Computed values

| formula | symmetry | system | theory | remark | result | experiment |
|---|---|---|---|---|---|---|
| SbB3N4 | P-4m2 | - | r2SCAN+D3(BJ) | - | density of states N(E) averaged over approximately EF ± 0.2 eV 0.161 states/eV per atom | - |
| V2C | R-3m | - | PET-OMAD-S (machine-learned potential) | without LO-TO splitting | highest optical phonon frequency at Γ 786 1/cm | - |
| WMo3Se7Te | P3m1 | at 4.5 GPa | SCAN+rVV10 | - | atomic volume 19.5 A^3/atom | - |
| In4GaAs2Bi3 | R3m | - | r2SCAN | - | mass per unit volume 6.553 g/cm3; mean distance to the closest neighbouring atom 2.731 Å; a-axis lattice constant 4.538 Å; lattice parameter c 55.66 Å; mean bond length between the Bi site and its 4 nearest neighbours 2.835 Å | - |
| ε-TiO | - | (0001) in-plane biaxial strain of +4.5% | HSE12 | - | atomic volume 10.7 A^3/atom | unstrained TiO (Fm-3m): volume 9.89 Å³/atom (diffraction) |
| SnSb2S2Te2 | R3m | +1.6% [1-100] uniaxial strain | r2SCAN+rVV10 | - | lowest optical phonon frequency at Γ (imaginary shown as negative) 20.97 1/cm | - |
| Ca2Pb3Bi2O2 | P-4m2 | - | vdW-DF-cx | - | atomic volume 26.2 A^3/atom | - |
| In2Ga2Sb3As | P3m1 | (0001) in-plane biaxial strain of -3% | MS-PBEl | - | atomic volume 29.5 A^3/atom | - |